Simulation summary

Compound; Space group; System; Theory; Remark; Result; expt.
Ni₂CuIn₂ intermetallic; P3m1, No. 156; (11-20) facet, 6.3 Å thick layer; r2SCAN meta-GGA; -; surface energy σ 1.19 J/m²; -
Bi₃S₄ (bismuth sulfide); R-3m, No. 166; 2D form, 1L; HSEsol; doubtful; vacuum work function 4.88 eV; -
Ti2VMoC4; R3m; Hf substituting for Ti (site 1 of 2), 1 in 8; r2SCAN meta-GGA; doubtful: the cells may differ in a second way, such as a distortion that only some of them made, so their differences needn't come from the stated change; substitutional energy 0.15 eV; -
delafossite CuGaO2; R-3m; -; DD-r2SCANH; -; "theoretical maximum gap around the Fermi energy 2.861 eV; theoretical electronic gap between occupied and empty levels 2.861 eV"; band gap = 2.55 eV (powder, optical absorption)
SnGeTe₃; Ima2, No. 46; (010) facet, 6.3 Å thick layer; DFT-LDA; -; density of states within about 0.2 eV of the Fermi energy 0.313 states/eV per atom; -
BaRu₂BP; I4mm, No. 107; -; GGA-PBEsol; -; heat of formation -0.64 eV per atom; -
WMo₂Ge₆ (tungsten molybdenum germanide); Immm, No. 71; (010) facet, 4.1 Å thick layer; r2SCAN meta-GGA; -; surface energy σ 1.54 J/m²; -
Sc₅Sb₄Se; Immm, No. 71; -; GGA-PBEsol; without LO-TO splitting; top zone-centre optical mode 243 cm-1; -